{"formula": "CdI2-type hafnium disulfide", "case": "substitutional Ir impurity at the Hf site (Ir_Hf), substituted fraction x = 1/9", "xc": "DFT (r2SCAN)", "computed maximum gap around the Fermi energy [eV]": 1.336, "computed energy of the lowest unoccupied state relative to the highest occupied state [eV]": 0.000, "measured": "undoped HfS2 (1T octahedral layered, P-3m1): band gap 1.96 eV"}
{"formula": "CrB-type YSi", "sg": "Cmcm", "case": "Ge substituting for Si, 1 in 16", "xc": "HISS", "electronic DOS in a window of about ±0.4 eV centered on the Fermi energy [states/eV per atom]": 0.396}
{"formula": "strontium calcium iodide (Sr2CaI6)", "case": "two-dimensional structure", "xc": "hybrid DFT (HSE06)", "E_vac − E_CBM [eV]": 2.3}
{"formula": "Sc-Pd-In compound ScPdIn2", "sg": "Cmcm, no. 63", "case": "(001) slab, 14.5-Å-thick slab", "xc": "DFT (PBEsol)", "vacuum work function [eV]": 4.1}
{"formula": "lanthanum tin lead oxide (La2SnPbO2)", "sg": "P4mm, no. 99", "xc": "rev-vdW-DF2", "cell volume per atom [Å³/atom]": 24}
{"formula": "tantalum nickel phosphide (Ta4NiP)", "sg": "P4/mcc, no. 124", "xc": "MACE-MPA-0 (machine-learned potential)", "heat of formation [eV per atom]": -0.5}
{"formula": "calcium gallium oxide (CaGa4O7)", "sg": "C2/c, no. 15", "case": "substitutional Rh impurity at the Ga site (Rh_Ga) (site 2 of 2), substituted fraction x = 1/8", "xc": "GW (G0W0@r²SCAN)", "computed energy of the lowest unoccupied state relative to the highest occupied state [eV]": 2.626}
{"formula": "Ca-Mg-Cu compound CaMg2Cu2", "sg": "I4/mmm, no. 139", "xc": "DFT (r2SCAN)", "heat of formation [eV per atom]": -0.1}